Formula	Space group	Case	measured	Method	Remark	Result
GaAlN2	Cm	-1% biaxial strain in the (100) plane	-	PET-OMat-S (machine-learned potential)	-	strain energy 2.556 meV/atom; average in-plane stress (σ_xx + σ_yy)/2 (tensile > 0) -3.721 GPa
CaCdPb	P-62m	+2% uniaxial strain along [1-100], other dimensions held	-	LAK	-	N(E) within ~0.2 eV of E_F 0.147 states/eV per atom
CsSnClI2	P4/mmm	at 1 GPa	-	GW (G0W0@PBE)	-	calculated bandgap energy 0.77 eV
Zn2TiSnO6	R3	-	-	PBEsol	-	formation energy from the elements -2.02 eV atom⁻¹
SrPbZr2O6	Pmm2	-	-	SevenNet-l3i5 (machine-learned potential)	without LO-TO splitting	highest phonon wavenumber at q = 0 (without LO–TO splitting) 705 cm-1
CaCd2As2	P-3m1	-0.5% biaxial strain in the (0001) plane	-	PBEsol+D3	-	calculated minimum vertical band gap 0.443 eV
NiSnBr6	R3	-	-	rev-vdW-DF2	-	magnetic moment 0.25 Bohr magnetons per atom
Sr3CaSe4	Cmmm	-	-	PW91	-	calculated bandgap energy 2.45 eV
TiSiC2	P63mc	-	-	PBEsol	doubtful	mean electronic dielectric constant ε_∞ 13.06; orientationally averaged refractive index in the long-wavelength limit 3.615
RbKCo2O4	P-1	-	-	r2SCAN	-	magnetic moment 0.00 Bohr magnetons per atom
SnGeO4	Pmn21	+2% uniaxial strain along [100], other dimensions held	-	PBEsol	-	effective mass of electrons 0.17 m₀
Al4P3As	Amm2	on the lattice of Ga4P3As	-	PBE	-	calculated minimum vertical band gap 1.483 eV
CuO	P42/mmc	+3% biaxial strain in the (001) plane	-	PBEsol+D3(BJ)	-	calculated bandgap energy 0.00 eV
Ge2SSe	-	2D sheet	-	revTPSS	-	conduction band minimum below the vacuum level 3.36 eV
Cu4AlGa3O8	P-3m1	-2.4% biaxial strain in the (0001) plane	-	PBE	-	out-of-plane strain normal to (0001) 0.933 %
fluorite-type CoSi2	Fm-3m	+1.6% biaxial strain in the (001) plane	unstrained CoSi2 (Fm-3m): volume 12.87 Å³/atom (diffraction)	rev-vdW-DF2	-	volume per atom 13.0 Å³ per atom
Al4TeSe2S	P3m1	-	-	r²SCAN+D3(BJ)	-	elastic tensor component C33 31.63 GPa; elastic tensor component C44 8.51 GPa; Poisson's ratio from the Hill-averaged bulk and shear moduli 0.240
PbTiO3	Pm-3m	on the lattice of PbHfO3	unstrained PbTiO3 (tetragonal perovskite, P4mm): bulk modulus 85.7 GPa (X-ray diffraction)	LDA	-	K_0 98 GPa
YSc2AlN4	Cm	-	-	r²SCAN+rVV10	doubtful: it includes the strain energy of another functional's geometry	formation energy from the elements -1.90 eV atom⁻¹
WSSe	P3m1	+1.5% uniaxial strain along [11-20], other dimensions held	WSSe (P3m1): optical gap 1.9 eV (film, 1 layer, 0 K, photoluminescence)	GFN1-xTB (tight binding)	-	calculated bandgap energy 1.13 eV
LaLuTa2S8	Cm	on the lattice of LaScTa2S8	-	PBE	doubtful	effective mass of electrons 0.58 m₀
MnPS3	C2/m	-1% biaxial strain in the (001) plane	unstrained MnPS3 (monoclinic layered, antiferromagnetic, C2/m): ordered moment 4.43 μB (for Mn, neutron powder diffraction)	LDA	-	maximum atom-resolved spin moment 3.828 μ_B; strain energy 2.033 meV/atom; average in-plane stress (σ_xx + σ_yy)/2 (tensile > 0) -1.516 GPa
Ca3SiS	P3m1	-	-	r2SCAN	-	mass per unit volume 2.104 g/cm³; average distance from each atom to its closest neighbor 2.886 Å; a 4.631 Å; c lattice constant 7.662 Å; mean S-site bond distance (CN = 7) 3.198 Å
Sr3MgO4	P4/mmm	-	-	PBEsol	-	mass per unit volume 4.750 g/cm³; average distance from each atom to its closest neighbor 2.302 Å; a 3.537 Å; c lattice constant 9.814 Å; mean Sr-site bond distance (CN = 6) 2.518 Å
In2BAs3	P3m1	+3% biaxial strain in the (0001) plane, other dimensions held	-	PET-OMAD-S (machine-learned potential)	-	strain energy 16.57 meV/atom; average in-plane stress (σ_xx + σ_yy)/2 (tensile > 0) 3.571 GPa
AgCd	Pm-3m	-	volume 18.46 Å³/atom (diffraction)	MS2	-	volume per atom 18.1 Å³ per atom
NbW2MoSi8	P2/m	+2.25% biaxial strain in the (010) plane, other dimensions held	-	LDA	-	N(E) within ~0.4 eV of E_F 0.224 states/eV per atom; average in-plane stress (σ_xx + σ_yy)/2 (tensile > 0) 10.77 GPa
PtPdCo2Si4	Pm	-3% uniaxial strain along [010], other dimensions held	-	MACE-MPA-0 (machine-learned potential)	-	strain energy 8.512 meV/atom; σ_uniaxial (tensile > 0) -7.098 GPa
TaS2	-	sheet	-	PET-OMat-S (machine-learned potential)	without LO-TO splitting	highest phonon wavenumber at q = 0 (without LO–TO splitting) 392 cm-1
CdZnSSe	P3m1	+0.5% biaxial strain in the (0001) plane	-	LDA	-	strain energy 0.337 meV/atom; average in-plane stress (σ_xx + σ_yy)/2 (tensile > 0) 0.591 GPa
YSeH	P-6m2	+1.5% biaxial strain in the (0001) plane, other dimensions held	-	PBE0@PBE	-	calculated bandgap energy 2.81 eV
RbYSn2O6	I-42m	-	-	MACE-MPA-0 (machine-learned potential)	-	formation energy from the elements -2.14 eV atom⁻¹